* GaN (No. 62), no spin: r2SCAN volume 13.0 Å³/atom; vs measured: GaN (P63mc): volume 11.52 Å³/atom (diffraction)